DFT results

[DFT (PBE)] RbICl (R-3): theoretical least direct gap = 2.40 eV
[r2SCAN meta-GGA] cubic SnTa₆Si (Pm3̄): net moment = 0.0 μB per atom
[PBE+U] γ-FeLiO₂: net moment = 0.0 μB per atom
[HSE06 hybrid DFT] tetragonal TiZnCu₂Se₄ (I4̄2m): theoretical least direct gap = 1.59 eV
[DFT (PBE)] orthorhombic WMgO₄ (Imm2): volume = 31 Å³ per atom [observed: WMgO4 (P2/c): volume 10.98 Å³/atom (diffraction)]
[HSE06 hybrid DFT] Ag3F8 (C2/m): theoretical least direct gap = 1.04 eV
[r2SCAN meta-GGA] MnFeSiN3 (Cc): energy of formation = -0.7 eV per atom
[r2SCAN+rVV10] Rb2PdSe4S2 (P42/m): density = 4.34 g/cm³, cohesive energy = 3.15 eV/atom
[r2SCAN meta-GGA] monoclinic NpF₄ (C2/m): largest atomic moment = 2.60 μB, magnetisation = 0.00 T, lead of parallel spins over the best other order = 0.0 meV per magnetic atom
[DFT (PBE)] Sb (P63/mmc): energy of formation = 0.3 eV per atom [observed: Sb (amorphous, IV, explosive): formation enthalpy 2.54 kcal/mol (298 K, relative to crystalline Sb III)]
[G0W0 from r2SCAN] tetragonal MgSiAs₂ (P4̄2c): least direct gap by G0W0 from r2SCAN = 1.41 eV, excess of the least direct gap over the band gap by G0W0 from r2SCAN = 0.11 eV [observed: MgSiAs2 (I-42d): band gap 1.83 eV]
[r2SCAN meta-GGA] orthorhombic FeO₂ (Pbca): density = 5.41 g/cm³, cohesive energy = 4.66 eV/atom, states at Fermi level = 0.074 per eV per atom